First-principles data

According to PBE+D3(BJ), Cd3HgS2Se2 [Pmm2] has a me* of 0.05 m₀. At the PET-OMAD-S (machine-learned potential) level, spinel zinc indate [Fd-3m] ([110] axis strained by +2%, remaining dimensions unchanged) shows a strain energy of 3.435 meV atom⁻¹ and a tension-positive uniaxial stress of 4.268 GPa. According to LDA, Pt3PdGe2Si2 [Pm] (+0.75% biaxial strain in the (010) plane) has a volume of 15.4 Å3/atom. According to PBE0@PBE, LiNaO [P4/nmm] (-2.4% (001) biaxial strain) has a calculated electronic band gap of 5.91 eV. At the rev-vdW-DF2 level, TaW5Mo2 [Pm] (-1% (010) biaxial strain) shows a N(E) within ~0.2 eV of EF of 0.453 states/eV per atom. According to SevenNet-l3i5 (machine-learned potential), YNbCoAu [Amm2] (-1.5% axial strain in the [001] direction) has a volume of 19.1 Å3/atom. At the GGA-PBEsol level, LaAgTi2O6 [P4/mmm] (+3.6% biaxial strain in the (001) plane) shows a strain energy of 27.97 meV atom⁻¹ and a mean in-plane stress σ∥ (positive = tensile) of 10.54 GPa. At the r²SCAN level, Si2GeSn [P3m1] shows a lowest zone-center optical phonon frequency (negative if imaginary) of 61.16 cm-1. According to GFN1-xTB (tight binding), Ge5Si3 [Cm] (+4.5% axial strain in the [100] direction) has a strain energy of 15.52 meV atom⁻¹ and a tension-positive uniaxial stress of 4.585 GPa. At the GGA-PBEsol level, Pd2GeSi [P21] (+0.8% biaxial strain in the (001) plane) shows an a of 4.992 angstrom, a unit-cell parameter b of 4.743 angstrom, a unit-cell edge length c of 5.065 angstrom, a ρ of 8.739 g cm⁻³, a nearest-neighbor distance averaged over all atoms of 2.491 angstrom and a shortest bond length from Ge to its first coordination sphere of 2.618 angstrom. According to GGA-PBE, rhombohedral BaTiO3 [R3m] has an energy relative to the Pm-3m phase of -14.32 meV atom⁻¹. At the rev-vdW-DF2 level, GePSe3 [C2/m] (fixed SnPSe3 cell) shows a nearest-neighbor distance averaged over all atoms of 2.375 angstrom and a Ge-site bond length averaged over the 6 nearest neighbours of 2.949 angstrom. At the PW91 level, Ni2AlGe [Fm-3m] shows a N(E) within ~0.2 eV of EF of 0.342 states/eV per atom and an average band velocity magnitude at EF of 7.146 10⁵ m/s. At the PET-OMat-S (machine-learned potential) level, SnWO5 [Pm] (at p = 5 GPa) shows a volume of 12.9 Å3/atom. At the PET-OMat-S (machine-learned potential) level, L10 CoFe [P4/mmm] (at 7.5 GPa) shows an enthalpy relative to the CsCl-type phase of 0.000 meV atom⁻¹. At the HSE06@PBE level, CdZnSn2O6 [R3] shows a calculated electronic band gap of 2.94 eV. At the GGA-PBEsol level, TaSeTe [P-6m2] shows a N(E) within ~0.2 eV of EF of 0.995 states/eV per atom. At the r2SCAN+D3(BJ) level, alpha-bismuth(I) iodide [C2/m] (shear strain of +3.6% between the [010] and [100] directions) shows a calculated electronic band gap of 0.91 eV. In the lab, BiI (C2/m) shows a band gap of 0.17 eV (roughly, a direct gap, at 80 K, by angle-resolved photoemission, on a single crystal). According to SevenNet-l3i5 (machine-learned potential), Dy2CF2 [P-3m1] (remark: without LO-TO splitting) has a highest Γ-point phonon frequency of 463 cm-1. According to GGA-PBE, Cd3Hg3Be5ZnS12 [P31m] (-1.5% (0001) biaxial strain) has a reciprocal of the direction-averaged inverse hole effective mass of 0.390 m₀, a strain energy of 3.190 meV atom⁻¹ and a mean in-plane stress σ∥ (positive = tensile) of -1.565 GPa. At the r²SCAN level, LaSc2S4I [P4/mmm] shows a me* of 0.77 m₀. At the GGA-PBE level, CuAlTi2O6 [R3] shows a compression modulus of 186 GPa. At the SCAN level, Rb5NaSe3 [P-62m] (remark: doubtful: it includes the strain energy of another functional's geometry) shows a formation enthalpy of -1.09 eV per atom. At the PW91 level, SiSn [Imm2] (+2.4% biaxial strain in the (001) plane) shows a calculated electronic band gap of 0.00 eV.